Calculated properties

With PET-MAD-S 1.6 (machine-learned potential), we obtain for In2PtLi [Fm-3m, No. 225] a polycrystalline P-wave velocity of 3.579 km/s, a shear sound speed (polycrystalline) of 1.806 km/s and a Debye characteristic temperature from elastic data of 232.2 K.

With DFT-r2SCAN, we obtain for Ni3CoSi2 [Pmc2_1, No. 26] an enthalpy of formation of -0.48 eV/atom.

Calculations on SnTiBiNaO6 [R3, No. 146] (uniaxial strain ε = -1% along [11-20]) with PET-OMat-S (machine-learned potential) yield an energy relative to the unstrained structure of 0.684 meV per atom and a σ (uniaxial, tension positive) of -1.711 GPa.

With MACE-MPA-0 (machine-learned potential), we obtain for GaIn5N6 [Cm, No. 8] (uniaxial strain ε = -0.8% along [001]) a cell volume per atom of 15.3 Å3/atom.

Calculations on lead metastannate (PbSnO3) [P4mm, No. 99] with DFT (LDA) yield a theoretical minimum direct band gap of 1.818 eV. As measured, PbSnO3 (Fd-3m) has a band gap of 2.8 eV (powder, UV-vis diffuse reflectance).

Calculations on Al2Cu2Ag2Au3 [P3m1, No. 156] (at the lattice parameters of Au3Ag2Cu2In2) with revPBE yield a mean density of states in a window of roughly ±0.2 eV centred on E_F of 0.291 states/eV per atom.

With DFT-PBEsol, we obtain for AlGa4SbAs4 [I-4m2, No. 119] a harmonic mean of the directional hole effective masses of 0.074 m0.

With DFT-r2SCAN, we obtain for Fe5Mn2 [R-3m, No. 166] (remark: doubtful) a mean density of states in a window of roughly ±0.2 eV centred on E_F of 1.681 states/eV per atom.